Relaxed structures from a DFT study of Pt on Ge's site in GeO2 (P3121)

They can include metastable forms and reference structures, such as a clean host or a free molecule. Learned potentials proposed many of the starting structures, and made any amorphous part.

A periodic cell (Ge53O108Pt, charge +4, atomic moments summing to 1.8 μB), relaxed in r2SCAN with forces of up to 0.26 eV/Å left:
162
Lattice="7.4813 -4.3193 -11.3487 0 8.6387 -11.3487 7.4813 4.3193 11.3487" pbc="T T T"
O 7.975 2.454 -17.498
Ge 6.273 2.412 -16.982
O 5.734 4 -16.522
O 8.615 5.578 -15.682
O 3.678 5.718 -15.603
O 6.279 1.38 -15.512
Ge 9.722 4.302 -15.212
Ge 7.221 -0.015 -15.14
Ge 4.704 4.375 -15.119
O 8.748 2.88 -14.711
O 11.193 7.167 -14.653
O 6.2 7.314 -14.673
O 10.731 4.575 -13.79
O 5.741 4.704 -13.729
O 8.342 0.276 -13.636
Ge 6.457 6.25 -13.291
Ge 8.917 2.064 -13.182
Ge 11.402 6.123 -13.238
O 5.566 1.73 -12.785
O 8.124 5.976 -12.81
O 3.106 6.228 -12.711
Ge 8.739 -1.026 -12.281
O 7.993 2.689 -11.85
O 10.603 6.836 -11.839
O 5.706 6.94 -11.832
Ge 6.293 2.49 -11.373
Ge 8.915 6.661 -11.379
Ge 4.038 6.788 -11.338
O 3.827 8.636 -11.143
O 10.71 3.855 -10.854
O 5.678 4.056 -10.885
O 8.307 8.243 -10.899
O 8.33 -0.242 -10.804
O 13.254 8.191 -10.838
O 6.121 1.401 -9.988
O 8.676 5.613 -9.976
O 11.145 1.179 -9.909
O 3.717 5.842 -9.899
O 13.742 5.615 -9.808
O 8.24 -2.833 -9.722
Ge 7.157 0.09 -9.472
Ge 9.7 4.284 -9.457
Ge 4.69 4.416 -9.459
Ge 7.309 8.587 -9.487
Ge 12.207 8.593 -9.465
O 6.151 -1.287 -9.042
O 8.659 2.947 -8.983
O 3.64 3.077 -9.009
O 11.199 7.244 -8.972
O 6.213 7.3 -8.999
O 3.117 9.017 -8.365
O 8.194 0.365 -8.081
O 10.719 4.628 -8.059
O 8.283 8.957 -8.067
O 13.229 9.031 -8.088
O 5.702 4.703 -8.048
Ge 6.29 -2.326 -7.602
Ge 8.837 1.927 -7.554
Ge 3.889 1.98 -7.646
Ge 11.328 6.198 -7.558
Ge 6.389 6.255 -7.587
O 7.98 -2.556 -7.135
O 10.502 1.638 -7.058
O 5.542 1.754 -7.107
O 8.039 5.99 -7.062
O 12.974 5.913 -6.97
O 5.554 10.118 -6.97
O 2.99 5.656 -6.791
Ge 1.291 5.313 -6.665
O 10.482 -1.758 -6.178
O 5.518 -1.622 -6.184
O 13.01 2.532 -6.155
O 8.024 2.634 -6.155
O 3.001 2.662 -6.249
O 10.531 6.94 -6.173
O 5.5 6.979 -6.235
Ge 3.85 -1.896 -5.686
Ge 8.778 -1.939 -5.694
Ge 1.393 2.233 -5.745
Ge 11.322 2.334 -5.658
Ge 6.346 2.417 -5.681
Ge 8.864 6.705 -5.671
Ge 3.909 6.64 -5.617
O 0.839 3.99 -5.256
O 3.176 8.228 -5.324
O 3.136 -0.344 -5.226
O 8.246 -0.349 -5.19
O 10.758 3.925 -5.18
O 5.665 3.964 -5.175
O 8.218 8.266 -5.183
O 6.14 1.346 -4.284
O 11.17 1.263 -4.256
O 8.686 5.651 -4.264
O 1.205 1.4 -4.221
O 6.25 9.95 -4.164
O 3.776 5.75 -4.096
Ge 12.175 -0.115 -3.83
Ge 2.184 -0.027 -3.781
Ge 7.216 0.032 -3.802
Ge 9.731 4.321 -3.795
Ge 4.779 4.352 -3.707
Ge 7.305 8.607 -3.713
O 13.681 2.968 -3.394
O 8.701 2.976 -3.323
O 11.184 7.321 -3.325
O 3.623 3.1 -3.176
O 6.238 7.295 -3.223
O 8.606 11.661 -3.213
O 13.235 0.277 -2.453
O 3.249 0.36 -2.424
O 8.222 0.368 -2.393
O 10.768 4.681 -2.406
O 8.383 8.977 -2.358
O 5.813 4.635 -2.319
Ge 3.954 1.879 -1.955
Ge 13.722 1.873 -1.98
Ge 8.922 1.913 -1.937
Ge 11.357 6.262 -1.92
Ge 6.433 6.217 -1.842
Ge 8.883 10.577 -1.833
O 0.482 1.848 -1.509
O 5.584 1.66 -1.404
O 10.587 1.666 -1.433
O 8.104 5.99 -1.374
O 2.992 5.835 -1.252
O 5.575 10.172 -1.337
O 2.884 2.527 -0.554
O 13.016 2.623 -0.562
O 8.123 2.626 -0.52
O 10.578 6.962 -0.495
O 5.559 6.852 -0.437
O 8.05 11.169 -0.4
Ge 6.481 2.333 -0.025
Ge 11.35 2.368 -0.004
Ge 8.919 6.691 0.025
Ge 3.905 6.617 0.08
Ge 6.364 10.911 0.061
O 5.689 3.848 0.427
O 10.751 3.941 0.49
O 8.227 8.233 0.532
O 1.108 0.448 0.956
Pt 2.921 1.283 1.262
O 6.259 1.293 1.38
O 11.181 1.29 1.378
O 8.702 5.638 1.424
Ge 4.78 4.227 1.866
Ge 9.736 4.293 1.892
Ge 7.196 8.499 1.93
O 3.813 2.718 2.354
O 8.686 2.969 2.379
O 6.132 7.159 2.371
O 5.689 4.519 3.327
O 10.749 4.715 3.278
O 8.253 8.67 3.355
Ge 8.886 1.895 3.767
Ge 6.296 6.122 3.793
Ge 3.886 1.676 3.965
O 10.562 1.696 4.256
O 7.968 5.849 4.295
O 8.046 2.581 5.168
Ge 6.415 2.286 5.73
O 5.689 3.845 6.105

A periodic cell (Ge53O108Pt, charge -2), relaxed in r2SCAN:
162
Lattice="7.4813 -4.3193 -11.3487 0 8.6387 -11.3487 7.4813 4.3193 11.3487" pbc="T T T"
O 8.387 3.548 -19.491
O 8.003 2.308 -17.13
Ge 6.28 2.343 -16.901
O 5.693 3.953 -16.482
O 8.645 5.617 -15.594
O 3.66 5.69 -15.553
Ge 7.125 -0.009 -15.116
Ge 9.697 4.291 -15.079
Ge 4.711 4.362 -15.074
O 6.257 7.276 -14.666
O 11.159 7.292 -14.639
O 8.613 3.041 -14.492
O 8.192 0.357 -13.756
O 5.747 4.702 -13.69
O 10.757 4.657 -13.706
Ge 11.41 6.22 -13.256
Ge 8.859 1.881 -13.194
Ge 6.444 6.254 -13.235
O 8.128 5.987 -12.77
O 5.539 1.692 -12.701
O 3.161 6.341 -12.654
O 10.619 6.877 -11.818
O 5.724 6.982 -11.817
O 8.064 2.5 -11.742
Ge 8.937 6.661 -11.351
Ge 6.374 2.337 -11.281
Ge 13.844 6.716 -11.325
Ge 4.041 7.041 -11.245
O 8.379 8.255 -10.86
O 8.262 -0.591 -10.77
O 10.761 3.821 -10.798
O 5.775 3.922 -10.822
O 13.163 8.267 -10.845
O 3.807 8.688 -10.717
O 8.724 5.588 -9.965
O 13.574 5.639 -9.95
O 3.767 5.78 -9.998
O 6.183 1.224 -9.93
O 11.138 1.163 -9.904
Ge 4.73 4.415 -9.48
Ge 7.33 8.619 -9.485
Ge 7.218 -0.124 -9.449
Ge 9.742 4.258 -9.431
Ge 12.162 8.622 -9.435
Pt 2.443 8.604 -9.19
O 3.675 3.082 -8.982
O 6.343 7.24 -9.042
O 11.127 7.277 -8.959
O 6.104 -1.386 -8.931
O 8.664 2.96 -8.936
O 5.751 4.713 -8.066
O 8.296 8.992 -8.051
O 8.188 0.316 -8.033
O 10.736 4.661 -8.025
O 13.057 9 -7.966
O 3.852 8.239 -7.666
Ge 8.83 1.875 -7.553
Ge 3.847 2.019 -7.581
Ge 6.428 6.263 -7.576
Ge 6.293 -2.419 -7.51
Ge 11.344 6.244 -7.543
Ge 1.272 6.346 -7.38
O 7.969 -2.584 -7.07
O 5.507 1.747 -7.07
O 10.505 1.66 -7.057
O 8.099 6.015 -7.061
O 2.927 5.845 -6.988
O 13.015 6.035 -7.033
O 10.554 -2.009 -6.293
O 8.03 2.595 -6.155
O 12.994 2.582 -6.169
O 2.992 2.66 -6.174
O 5.505 -1.673 -6.11
O 5.642 6.908 -6.143
O 10.549 6.942 -6.127
Ge 3.874 6.916 -5.939
Ge 8.912 -2.031 -5.694
Ge 1.315 2.41 -5.702
Ge 6.351 2.395 -5.661
Ge 11.326 2.363 -5.662
Ge 3.834 -1.895 -5.615
Ge 8.867 6.734 -5.644
O 8.384 -0.416 -5.175
O 3.175 -0.337 -5.155
O 0.601 3.931 -5.201
O 10.717 3.945 -5.177
O 5.767 3.974 -5.19
O 3.187 8.344 -5.157
O 8.267 8.311 -5.149
O 3.777 5.871 -4.403
O 6.217 1.259 -4.318
O 1.125 1.355 -4.303
O 6.211 10.016 -4.258
O 11.141 1.318 -4.25
O 13.457 5.59 -4.174
O 8.685 5.674 -4.243
Ge 4.696 4.493 -3.875
Ge 7.301 -0.041 -3.831
Ge 12.199 -0.012 -3.781
Ge 9.722 4.334 -3.771
Ge 2.202 0.089 -3.739
Ge 7.308 8.748 -3.723
O 8.682 2.999 -3.295
O 13.561 2.985 -3.272
O 3.693 3.134 -3.335
O 11.147 7.354 -3.229
O 6.251 7.452 -3.191
O 8.645 11.754 -3.158
O 5.734 4.769 -2.456
O 13.208 0.349 -2.379
O 8.255 0.366 -2.396
O 3.276 0.509 -2.414
O 10.724 4.703 -2.365
O 8.403 9.111 -2.38
Ge 8.875 1.933 -1.899
Ge 13.851 1.921 -1.893
Ge 3.895 2.084 -1.921
Ge 6.379 6.29 -1.878
Ge 11.356 6.265 -1.855
Ge 8.957 10.683 -1.784
O 0.591 1.79 -1.55
O 5.577 1.791 -1.466
O 10.552 1.707 -1.41
O 3.058 5.95 -1.385
O 8.05 6.02 -1.383
O 5.615 10.359 -1.433
O 8.066 2.63 -0.498
O 13.04 2.58 -0.462
O 3.026 2.724 -0.534
O 10.525 6.951 -0.454
O 5.543 6.864 -0.432
O 8.07 11.179 -0.342
Ge 1.421 2.165 -0.007
Ge 6.386 2.375 -0.014
Ge 11.361 2.372 0.013
Ge 8.847 6.717 0.028
Ge 3.881 6.556 0.061
O 5.731 3.907 0.536
O 10.736 3.945 0.504
O 8.175 8.264 0.515
O 1.079 0.772 0.965
O 6.312 1.321 1.392
O 11.12 1.309 1.402
O 8.668 5.641 1.413
Ge 9.726 4.325 1.905
Ge 7.171 8.666 1.92
Ge 4.684 4.124 1.956
O 3.728 2.73 2.397
O 8.689 2.999 2.406
O 6.137 7.319 2.398
O 5.717 4.631 3.305
O 10.732 4.75 3.287
O 8.183 9.127 3.268
Ge 3.855 1.43 3.683
Ge 8.84 1.944 3.816
Ge 6.318 6.213 3.761
O 5.577 1.647 4.206
O 8.005 6.021 4.235
O 10.509 1.725 4.33
O 7.994 2.634 5.197
Ge 6.294 2.371 5.62
O 5.672 3.942 6.134

A periodic cell (Ge53O108Pt, charge -1, atomic moments summing to 0.9 μB), relaxed in r2SCAN:
162
Lattice="7.4813 -4.3193 -11.3487 0 8.6387 -11.3487 7.4813 4.3193 11.3487" pbc="T T T"
O 8.036 2.452 -17.276
Ge 6.319 2.363 -16.978
O 5.688 3.95 -16.543
O 8.659 5.613 -15.655
O 3.67 5.649 -15.586
Ge 7.145 -0.001 -15.14
Ge 4.718 4.317 -15.114
Ge 9.709 4.304 -15.116
O 6.242 7.279 -14.669
O 11.16 7.298 -14.67
O 8.644 3.02 -14.569
O 8.175 0.371 -13.753
O 5.772 4.663 -13.741
O 10.75 4.677 -13.738
Ge 6.446 6.219 -13.27
Ge 11.385 6.244 -13.268
Ge 8.853 1.902 -13.225
O 8.131 5.988 -12.798
O 5.537 1.673 -12.724
O 3.143 6.196 -12.729
O 8.052 2.55 -11.791
O 5.705 6.907 -11.834
O 10.587 6.916 -11.843
Ge 8.908 6.679 -11.366
Ge 13.844 6.724 -11.364
Ge 6.372 2.339 -11.314
Ge 4.006 6.916 -11.346
O 3.653 8.608 -10.973
O 8.306 8.255 -10.864
O 13.156 8.271 -10.888
O 8.282 -0.626 -10.761
O 5.755 3.917 -10.844
O 10.737 3.867 -10.847
O 6.21 1.227 -9.959
O 8.703 5.614 -9.973
O 13.589 5.655 -9.981
O 3.74 5.764 -10.006
O 11.15 1.226 -9.926
Ge 7.235 -0.116 -9.458
Ge 9.728 4.278 -9.462
Ge 4.711 4.389 -9.496
Ge 7.298 8.624 -9.46
Ge 12.191 8.626 -9.454
Pt 2.421 8.652 -9.44
O 8.663 2.969 -8.971
O 3.669 3.053 -8.992
O 6.26 7.288 -8.99
O 11.142 7.297 -8.969
O 6.13 -1.383 -8.934
O 0.957 7.921 -8.368
O 0.783 4.901 -8.163
O 8.221 0.327 -8.054
O 5.713 4.706 -8.074
O 10.73 4.666 -8.058
O 8.297 8.993 -8.049
O 13.146 8.976 -8.01
O 3.687 8.63 -7.913
Ge 8.85 1.895 -7.583
Ge 3.864 1.997 -7.588
Ge 11.355 6.238 -7.571
Ge 6.375 6.253 -7.567
Ge 6.355 -2.435 -7.535
Ge 1.337 6.444 -7.489
O 8.055 -2.566 -7.119
O 5.532 1.725 -7.094
O 10.527 1.677 -7.095
O 3 5.999 -7.058
O 8.046 5.998 -7.07
O 13.03 6.016 -7.076
O 10.613 -1.875 -6.184
O 8.045 2.605 -6.179
O 13.015 2.615 -6.195
O 3.036 2.657 -6.172
O 10.54 6.921 -6.161
O 5.572 -1.734 -6.112
O 5.57 6.916 -6.145
Ge 8.926 -1.973 -5.707
Ge 1.358 2.404 -5.7
Ge 6.373 2.374 -5.685
Ge 11.347 2.375 -5.697
Ge 3.874 6.712 -5.708
Ge 8.865 6.697 -5.672
Ge 3.888 -1.94 -5.645
O 3.24 -0.378 -5.181
O 8.352 -0.387 -5.182
O 0.676 3.939 -5.188
O 5.755 3.94 -5.184
O 10.717 3.942 -5.196
O 3.242 8.261 -5.162
O 8.254 8.271 -5.182
O 6.221 1.277 -4.311
O 11.15 1.309 -4.302
O 8.677 5.643 -4.267
O 3.711 5.666 -4.284
O 13.538 5.634 -4.231
O 6.243 9.988 -4.241
Ge 2.215 0.011 -3.793
Ge 7.287 -0.033 -3.817
Ge 12.203 -0.006 -3.799
Ge 4.732 4.323 -3.795
Ge 9.721 4.311 -3.786
Ge 7.294 8.665 -3.749
O 3.71 2.981 -3.305
O 8.679 2.979 -3.301
O 13.524 3.017 -3.344
O 11.155 7.313 -3.264
O 6.227 7.359 -3.248
O 8.645 11.671 -3.23
O 3.251 0.383 -2.421
O 8.26 0.352 -2.391
O 13.181 0.37 -2.379
O 5.758 4.691 -2.405
O 10.72 4.678 -2.377
O 8.381 9.013 -2.401
Ge 13.809 1.962 -1.955
Ge 3.882 1.933 -1.883
Ge 8.874 1.924 -1.897
Ge 6.379 6.25 -1.885
Ge 11.352 6.243 -1.874
Ge 8.932 10.598 -1.849
O 0.568 1.905 -1.691
O 5.591 10.369 -1.458
O 5.572 1.699 -1.432
O 10.548 1.697 -1.409
O 3.049 5.96 -1.403
O 8.05 6.004 -1.392
O 3.015 2.634 -0.524
O 8.052 2.615 -0.496
O 13.04 2.609 -0.496
O 5.538 6.885 -0.469
O 10.531 6.937 -0.473
O 8.071 11.116 -0.405
Ge 1.351 2.154 -0.113
Ge 6.378 2.357 -0.008
Ge 11.368 2.377 0.001
Ge 3.871 6.607 0.024
Ge 8.855 6.706 0.015
O 5.712 3.9 0.504
O 10.733 3.944 0.491
O 8.216 8.268 0.488
O 0.993 0.638 0.671
O 6.26 1.319 1.413
O 11.153 1.321 1.4
O 8.668 5.631 1.401
Ge 4.705 4.205 1.927
Ge 9.73 4.32 1.896
Ge 7.217 8.706 1.88
O 3.742 2.824 2.437
O 8.699 2.989 2.407
O 6.193 7.363 2.382
O 5.743 4.678 3.281
O 10.737 4.733 3.282
Ge 6.359 6.258 3.744
Ge 4.002 1.693 3.801
Ge 8.9 1.929 3.804
O 8.043 6.065 4.215
O 5.704 1.718 4.278
O 10.578 1.692 4.281
O 8.13 2.628 5.236
Ge 6.444 2.41 5.708
O 5.772 3.967 6.173
O 8.633 5.611 6.998

A periodic cell (Ge53O108Pt, charge +1, atomic moments summing to 0.9 μB), relaxed in r2SCAN:
162
Lattice="7.4813 -4.3193 -11.3487 0 8.6387 -11.3487 7.4813 4.3193 11.3487" pbc="T T T"
O 8.02 2.558 -17.374
Ge 6.31 2.373 -16.979
O 5.708 3.959 -16.528
O 6.121 1.32 -15.581
O 8.656 5.641 -15.637
O 3.683 5.668 -15.608
Ge 7.193 -0.002 -15.13
Ge 4.711 4.329 -15.117
Ge 9.711 4.327 -15.114
O 6.215 7.307 -14.673
O 11.166 7.291 -14.654
O 8.664 3.005 -14.619
O 8.204 0.362 -13.725
O 5.756 4.685 -13.733
O 10.739 4.684 -13.724
Ge 6.456 6.235 -13.296
Ge 8.849 1.927 -13.233
Ge 11.379 6.25 -13.243
O 3.072 5.993 -12.8
O 8.114 6.003 -12.774
O 5.536 1.7 -12.743
O 5.631 6.931 -11.88
O 8.033 2.609 -11.821
O 10.576 6.944 -11.83
Ge 3.966 6.65 -11.451
Ge 8.901 6.705 -11.35
Ge 6.355 2.394 -11.345
O 3.331 8.332 -11.086
O 10.723 3.933 -10.857
O 5.71 3.965 -10.857
O 8.252 8.269 -10.868
O 13.238 8.287 -10.861
O 8.275 -0.462 -10.791
O 6.187 1.315 -9.955
O 8.681 5.649 -9.953
O 3.711 5.74 -9.962
O 11.145 1.291 -9.945
O 13.662 5.67 -9.943
Ge 9.714 4.311 -9.458
Ge 4.713 4.35 -9.451
Pt 2.494 8.625 -9.455
Ge 7.256 8.638 -9.458
Ge 12.222 8.638 -9.456
Ge 7.217 -0.014 -9.444
O 6.182 -1.354 -8.969
O 3.661 3.03 -8.968
O 8.663 2.988 -8.971
O 6.179 7.332 -8.961
O 11.18 7.306 -8.972
O 1.066 7.686 -8.583
O 8.228 0.364 -8.051
O 5.718 4.712 -8.053
O 10.727 4.678 -8.059
O 8.252 9.007 -8.049
O 13.232 8.988 -8.047
O 3.353 8.935 -7.839
Ge 6.379 -2.402 -7.56
Ge 8.855 1.937 -7.566
Ge 3.861 1.958 -7.57
Ge 11.359 6.245 -7.572
Ge 6.379 6.267 -7.562
Ge 1.361 6.287 -7.457
O 8.084 -2.575 -7.119
O 5.538 1.72 -7.09
O 10.528 1.687 -7.08
O 8.05 6.02 -7.082
O 13.034 6.011 -7.069
O 3.058 6.061 -7.073
O 3.037 2.649 -6.169
O 8.038 2.636 -6.165
O 13.018 2.617 -6.169
O 10.545 6.939 -6.166
O 5.555 6.966 -6.164
O 5.58 -1.712 -6.145
O 10.554 -1.686 -6.115
Ge 3.896 -1.931 -5.671
Ge 8.857 -1.92 -5.67
Ge 1.366 2.39 -5.679
Ge 6.363 2.403 -5.684
Ge 11.345 2.387 -5.677
Ge 3.894 6.718 -5.651
Ge 8.873 6.703 -5.674
O 3.252 -0.366 -5.192
O 8.246 -0.345 -5.195
O 0.72 3.956 -5.189
O 5.727 3.968 -5.192
O 10.716 3.954 -5.188
O 3.245 8.279 -5.166
O 8.233 8.269 -5.184
O 1.182 1.315 -4.291
O 6.175 1.343 -4.281
O 11.153 1.318 -4.283
O 3.679 5.649 -4.267
O 8.669 5.651 -4.272
O 6.212 9.969 -4.243
Ge 2.229 -0.01 -3.798
Ge 7.233 0.027 -3.796
Ge 12.195 -0.009 -3.795
Ge 4.725 4.319 -3.782
Ge 9.709 4.319 -3.783
Ge 7.231 8.611 -3.771
O 3.677 2.989 -3.296
O 8.668 2.988 -3.293
O 13.609 2.993 -3.326
O 6.173 7.294 -3.285
O 11.151 7.321 -3.28
O 8.655 11.636 -3.273
O 3.25 0.356 -2.402
O 8.236 0.369 -2.384
O 13.194 0.356 -2.384
O 5.729 4.669 -2.374
O 10.717 4.683 -2.379
O 8.244 8.981 -2.372
Ge 3.895 1.918 -1.914
Ge 8.873 1.935 -1.891
Ge 13.799 1.94 -1.927
Ge 6.363 6.235 -1.882
Ge 11.345 6.25 -1.887
Ge 8.857 10.555 -1.895
O 0.543 1.746 -1.525
O 5.557 1.671 -1.404
O 10.545 1.697 -1.399
O 3.038 5.989 -1.395
O 8.037 5.999 -1.4
O 5.581 10.35 -1.418
O 3.062 2.572 -0.488
O 8.05 2.616 -0.482
O 13.035 2.624 -0.492
O 5.54 6.918 -0.475
O 10.527 6.948 -0.484
O 8.085 11.207 -0.442
Ge 1.368 2.342 -0.096
Ge 6.379 2.371 -0.004
Ge 11.359 2.391 0.007
Ge 3.863 6.681 0.005
Ge 8.854 6.699 0
Ge 6.38 11.038 -0.003
O 5.717 3.925 0.486
O 10.725 3.958 0.493
O 8.225 8.271 0.484
O 1.072 0.954 1.043
O 6.177 1.302 1.392
O 11.18 1.329 1.406
O 8.663 5.649 1.406
Ge 4.713 4.288 1.886
Ge 9.713 4.325 1.893
Ge 7.215 8.648 1.879
O 3.707 2.904 2.399
O 8.68 2.989 2.389
O 6.185 7.32 2.39
O 8.276 9.094 3.224
O 5.714 4.67 3.291
O 10.724 4.706 3.29
Ge 8.899 1.932 3.786
Ge 6.355 6.242 3.781
Ge 3.967 1.986 3.88
O 5.632 1.709 4.312
O 10.574 1.692 4.266
O 8.033 6.026 4.259
O 8.113 2.633 5.21
Ge 6.453 2.403 5.73
O 5.756 3.954 6.168

A periodic cell (Ge53O108Pt, charge -4), relaxed in r2SCAN with forces of up to 0.13 eV/Å left:
162
Lattice="7.4813 -4.3193 -11.3487 0 8.6387 -11.3487 7.4813 4.3193 11.3487" pbc="T T T"
O 8.01 5.966 -18.312
O 7.871 2.557 -17.526
Ge 6.24 2.285 -17.011
O 5.574 3.864 -16.576
O 3.637 5.674 -15.633
O 8.749 5.659 -15.576
Ge 7.167 -0.034 -15.06
Ge 4.667 4.332 -15.145
Ge 9.74 4.281 -15.093
O 6.29 7.234 -14.748
O 11.186 7.369 -14.601
O 8.6 3.074 -14.492
O 5.786 4.645 -13.818
O 8.228 0.369 -13.717
O 10.786 4.692 -13.717
Ge 6.462 6.2 -13.331
Ge 8.858 1.918 -13.192
Ge 11.396 6.266 -13.235
O 3.098 6.145 -12.854
O 8.142 5.998 -12.829
O 5.469 1.663 -12.74
O 5.691 6.894 -11.934
O 7.994 2.508 -11.764
O 10.566 6.936 -11.822
Ge 3.954 7.053 -11.548
Ge 8.87 6.723 -11.389
Ge 6.305 2.31 -11.311
Ge 11.342 2.391 -11.283
O 5.707 3.893 -10.867
O 8.288 8.313 -10.912
O 10.657 3.95 -10.83
O 13.198 8.266 -10.828
O 8.263 -0.7 -10.705
O 3.725 5.871 -10.223
O 6.137 1.153 -9.997
O 8.594 5.642 -10.024
O 11.15 1.361 -9.875
O 13.632 5.669 -9.932
Ge 4.645 4.526 -9.584
Ge 9.582 4.304 -9.474
Ge 7.242 8.675 -9.517
Ge 7.208 -0.142 -9.441
Ge 12.173 8.601 -9.43
O 6.147 7.393 -9.153
O 8.563 2.957 -8.977
O 3.568 3.193 -9.046
O 11.107 7.282 -8.959
O 6.116 -1.411 -8.885
O 1.45 6.872 -8.937
Pt 2.757 8.47 -8.535
O 5.562 4.876 -8.142
O 8.258 9.025 -8.112
O 8.106 0.365 -7.999
O 10.533 4.679 -8.039
O 13.153 8.939 -8.002
Ge 3.816 2.118 -7.664
Ge 5.871 6.558 -7.571
Ge 6.37 -2.477 -7.504
Ge 8.74 1.936 -7.541
Ge 11.164 6.243 -7.525
O 4.106 7.307 -7.471
Ge 1.353 6.018 -7.443
O 7.716 6.293 -7.278
O 5.484 1.857 -7.166
O 10.415 1.702 -7.035
O 12.804 5.901 -6.997
O 2.687 5.392 -6.482
O 10.628 -1.807 -6.22
O 2.987 2.576 -6.174
O 12.951 2.645 -6.189
O 7.932 2.678 -6.158
O 10.268 6.928 -6.184
O 5.509 -1.748 -6.137
O 5.627 6.509 -5.774
Ge 8.532 6.73 -5.813
Ge 8.988 -1.976 -5.669
Ge 3.819 -1.949 -5.721
Ge 1.307 2.415 -5.704
Ge 6.25 2.403 -5.665
Ge 11.289 2.395 -5.669
Ge 3.825 6.551 -5.69
O 3.066 -0.405 -5.384
O 8.39 -0.376 -5.186
O 0.591 3.923 -5.173
O 10.671 3.978 -5.203
O 8.108 8.32 -5.167
O 3.177 8.133 -5.137
O 5.527 3.839 -5.03
O 6.151 1.184 -4.397
O 8.477 5.628 -4.401
O 1.145 1.362 -4.291
O 6.106 10.052 -4.271
O 11.194 1.371 -4.234
O 13.55 5.576 -4.215
O 3.647 5.652 -4.055
Ge 2.204 0.017 -3.897
Ge 7.287 -0.031 -3.856
Ge 9.592 4.388 -3.864
Ge 7.145 8.726 -3.752
Ge 12.255 0.044 -3.747
Ge 4.548 4.222 -3.579
O 8.647 2.99 -3.352
O 11.085 7.36 -3.259
O 6.08 7.463 -3.17
O 13.739 2.911 -3.105
O 3.664 2.836 -2.987
O 3.441 0.229 -2.698
O 8.228 0.4 -2.417
O 10.594 4.746 -2.446
O 8.243 9.087 -2.41
O 13.25 0.348 -2.321
O 5.755 4.682 -2.332
Ge 8.848 1.972 -1.923
Ge 6.295 6.279 -1.892
Ge 11.289 6.266 -1.895
Ge 8.893 10.656 -1.93
Ge 13.992 1.837 -1.709
Ge 3.844 1.569 -1.598
O 5.619 1.688 -1.401
O 10.518 1.705 -1.418
O 7.998 6.1 -1.441
O 5.584 10.356 -1.378
O 3.036 6.01 -1.327
O 0.61 1.432 -1.091
O 8.055 2.729 -0.541
O 10.484 6.948 -0.48
O 8.072 11.288 -0.497
O 3.011 2.593 -0.406
O 13.036 2.564 -0.403
O 5.521 6.96 -0.447
O 3.592 0.112 -0.145
Ge 11.346 2.349 0.004
Ge 6.378 2.468 -0.029
Ge 8.797 6.756 -0.015
Ge 6.421 11.045 0.026
Ge 1.545 1.992 0.392
O 10.712 3.931 0.454
O 5.715 4.013 0.504
O 8.177 8.304 0.527
O 8.62 5.647 1.348
O 11.122 1.281 1.394
O 6.315 1.471 1.416
O 1.358 0.97 1.776
Ge 9.712 4.362 1.848
Ge 4.681 4.298 1.921
Ge 7.154 8.637 1.937
O 6.073 7.283 2.323
O 8.688 3.047 2.39
O 3.606 3.053 2.434
O 10.762 4.833 3.172
O 5.715 4.687 3.307
O 7.986 8.806 3.465
Ge 3.81 1.682 3.614
Ge 8.816 1.955 3.773
Ge 6.303 6.273 3.757
O 5.541 1.717 4.192
O 10.497 1.66 4.229
O 7.968 5.997 4.264
O 7.984 2.623 5.174
Ge 6.275 2.41 5.613
O 5.745 4.005 6.174
O 8.597 3.066 8.024
